{"compound": "Ir₂PuSi₂ (100) surface", "space_group": "No. 129", "system": "t_film = 8.2 Å", "method": "rVV10", "remark": "not the ground state", "electron work function [eV]": 4.4}
{"compound": "NiIrSi", "space_group": "No. 216", "system": "Zn_Si center, substituted fraction x = 1/8", "method": "rev-vdW-DF2", "D(E) averaged from about 0.4 eV below to about 0.4 eV above E_F [states/eV per atom]": 0.523}
{"compound": "Sc₃La₂ (112̄0) surface", "space_group": "No. 166", "system": "t_film = 5.1 Å", "method": "DFT-r2SCAN", "avg. NN distance r_NN [Å]": 3.191, "distance between the top and bottom atomic planes of the slab [Å]": 3.714, "min. internuclear distance [Å]": 2.987}
{"compound": "CrWTa₄ (110) surface", "space_group": "No. 123", "system": "t_film = 6.7 Å", "method": "DFT-HSE06", "remark": "doubtful: it includes the strain energy of another functional's geometry", "surface energy per unit area [J m-2]": 3.0}
{"compound": "GaIn₇Se₆S₂", "space_group": "No. 6", "system": "Oᵢ⁰ center, 32-atom simulation cell, with respect to the elemental phases", "method": "r²SCAN+D3(BJ)", "defect formation enthalpy ΔH_f [eV]": -2.4}
{"compound": "Ga4NP2As", "space_group": "P3m1", "system": "neutral As vacancy, 32-atom cell", "method": "DFT-PBEsol", "D(E) averaged from about 0.4 eV below to about 0.4 eV above E_F [states/eV per atom]": 0.104}
{"compound": "PtPdMn₂Te₈", "space_group": "No. 12", "method": "PET-OMat-S (machine-learned potential)", "compression modulus [GPa]": 43}
{"compound": "HP3-SiS₂", "method": "DFT-HSE06", "E_f [eV per atom]": -0.7, "expt.": "SiS2 (Ibam): formation enthalpy = -250 kJ/mol (298 K, thermochemical tables)"}
{"compound": "Ga₂Ru₂V₃", "space_group": "No. 166", "method": "DFT (LDA)", "D(E) averaged from about 0.2 eV below to about 0.2 eV above E_F [states/eV per atom]": 0.555}
{"compound": "La₂PAs (110) surface", "space_group": "No. 123", "system": "t_film = 6.0 Å", "method": "DFT-PBEsol", "surface energy per unit area [J m-2]": 0.7}
{"compound": "KNOF₂", "space_group": "No. 62", "method": "DFT-PBEsol", "calculated lowest direct band-gap energy E_dir [eV]": 3.417}
{"compound": "Sr₂OTe", "space_group": "No. 129", "system": "Bi_Te center, substituted fraction x = 1/8", "method": "r²SCAN+rVV10", "M_tot per cell [μ_B]": 1}
{"compound": "InCuAu₃", "space_group": "No. 59", "method": "PET-MAD-S 1.6 (machine-learned potential)", "frequency of the lowest Γ-point optical mode (negative values denote imaginary frequencies) [1/cm]": 14.99}
{"compound": "Ag₂Pd₉Mo", "space_group": "No. 123", "system": "Mg_Ag center, substituted fraction x = 1/4", "method": "PET-OMAD-S (machine-learned potential)", "substitution energy E_sub [eV]": -1.8}
{"compound": "BiGaPt₅", "space_group": "No. 123", "system": "Sb_Bi center, substituted fraction x = 1/4", "method": "N12", "D(E) averaged from about 0.4 eV below to about 0.4 eV above E_F [states/eV per atom]": 0.381}
{"compound": "CoSr₃C₃PN₂", "space_group": "No. 6", "method": "DFT-r2SCAN", "volume [A^3/atom]": 19}
{"compound": "ErS", "space_group": "Fm-3m", "system": "(001) surface, 10.9 Å film", "method": "DFT-PBEsol", "remark": "not the ground state", "magnetization M [μB per atom]": 1.2}
{"compound": "Nb2Pd", "space_group": "P4/nmm", "system": "V substituting for Nb (next to 13 Nb and 1 Pd), 1 in 16", "method": "PET-OMat-S (machine-learned potential)", "substitution energy E_sub [eV]": 0.2}
{"compound": "PbAgDy (112̄0) surface", "space_group": "No. 186", "system": "t_film = 4.8 Å", "method": "DFT-PBEsol", "surface energy per unit area [J m-2]": 0.9}
{"compound": "Al₂In₂Se₃S", "space_group": "No. 8", "method": "SevenNet-0 (machine-learned potential)", "E_f [eV per atom]": -0.7}
{"compound": "Tl₃Cs₂Cl₅ (010) surface", "space_group": "No. 12", "system": "t_film = 9.1 Å", "method": "HSEsol", "ionisation energy [eV]": 5.7}
{"compound": "Si₈C₅Ge₃", "space_group": "No. 8", "system": "P_Ge center (site 1 of 3), substituted fraction x = 1/6", "method": "DFT-PBEsol", "remark": "doubtful: it relaxed to a cell whose proportions differ from the given one's by over 8%", "substitution energy E_sub [eV]": -0.7}
{"compound": "In4Al2P3As3", "space_group": "R3", "method": "DFT-PBEsol", "volume [A^3/atom]": 25}
{"compound": "Pb₄SrSe₂S₃", "space_group": "No. 71", "method": "DFT-HSE06", "excess enthalpy over a mechanical mixture of Immm SrPb₄Se₅ and Immm SrPb₄S₅ [meV per atom]": 15.65}
{"compound": "Ga₃Rh₂Ru (101̄0) surface", "space_group": "No. 164", "system": "t_film = 11.0 Å", "method": "DFT-r2SCAN", "electron work function [eV]": 4.5}
{"compound": "Tl₂K₄Rb₂SeCl₇", "space_group": "No. 12", "system": "short dopant–dopant distance", "method": "Hartree-Fock", "remark": "doubtful: it includes the strain energy of another functional's geometry", "binding energy E_b of the defect pair (negative for attraction) [eV]": 0.758}
{"compound": "Fe₄TiMg", "space_group": "No. 216", "system": "Zn_Mg center, substituted fraction x = 1/4", "method": "r²SCAN+rVV10", "remark": "doubtful: it includes the strain energy of another functional's geometry", "substitution energy E_sub [eV]": -0.1}
{"compound": "Ir2Ni8Zn", "space_group": "C2/m", "method": "DFT-PBEsol", "frequency of the lowest Γ-point optical mode (negative values denote imaginary frequencies) [1/cm]": 119.7}
{"compound": "Pt₃CeB", "space_group": "No. 221", "method": "DFT-PBEsol", "electron spin polarization in an energy window around E_F [%]": 41.82, "highest spin moment of any atom [μ_B]": 0.517}
{"compound": "Ti3VC2N2", "space_group": "P4/mmm", "system": "neutral V vacancy, 32-atom cell, from the pure elements", "method": "BLYP", "remark": "doubtful: it includes the strain energy of another functional's geometry", "defect formation enthalpy ΔH_f [eV]": 3.8}
{"compound": "IrNiCu2", "space_group": "P4mm", "system": "(110) surface, 9.2 Å film", "method": "r²SCAN+rVV10", "electron work function [eV]": 5.1}
{"compound": "Fe₈Ir", "space_group": "No. 139", "method": "DFT-r2SCAN", "remark": "doubtful: it relaxed to a cell whose proportions differ from the given one's by over 8%", "magnetization M [μB per atom]": 2.6}